Compound & Space group & lab value & Method & Remark & Calculated band gap [eV] \\
\hline
ilmenite-type AgBiO$_3$ & - & optical gap 0.8 eV (diffuse reflectance) & r2SCAN meta-GGA & - & 0.00 \\
MgZnSeS & P3m1, No. 156 & - & HSE06 hybrid DFT & - & 3.05 \\
ordered Cd$_{0.8}$Zn$_{0.2}$O & Cmc2$_1$, No. 36 & Cd0.8Zn0.2O (alloy, Fm-3m): optical gap 2.52 eV (film, Optical gap) & HSE06 hybrid DFT & - & 1.29 \\
CdInON & Pca2$_1$, No. 29 & - & HSE06 hybrid DFT & - & 0.70 \\
antiperovskite Sr$_3$SnO & Pm-3m, No. 221 & - & r2SCAN meta-GGA & without spin-orbit coupling & 0.05 \\
Sc$_6$WO$_{12}$ & R-3, No. 148 & - & evGW0 & - & 5.34 \\
SrZn2O3 & Immm & - & PBE0 & - & 3.69 \\
Ho$_3$ScO$_6$ & R-3, No. 148 & - & DD-r²SCANH & 4f levels left out & 7.23 \\
BiScS$_3$ & R3c, No. 161 & - & DD-RSH-CAM with spin-orbit coupling & - & 1.81 \\
LaAuO$_3$ & Pbcm, No. 57 & - & G0W0 with spin-orbit coupling & - & 3.61 \\
Cu$_2$Al$_2$TeS$_3$ & C2, No. 5 & - & DD-r²SCANH with spin-orbit coupling & - & 2.61 \\
NiRu3Al4 & Im-3m & - & r2SCAN meta-GGA & - & 0.00 \\
CsPbLaF$_6$ & P3, No. 143 & - & PBE0 & - & 7.37 \\
monoclinic CoAs$_2$ & - & band gap 0.35 eV (thermal gap, approximate) & DD-r²SCANH with spin-orbit coupling & - & 0.34 \\
Cu$_2$InGaSe$_4$ & I-42m, No. 121 & - & r2SCAN meta-GGA & - & 0.10 \\
Mg$_2$ZrO$_4$ & C2/m, No. 12 & - & DD-RSH-CAM with spin-orbit coupling & - & 7.46 \\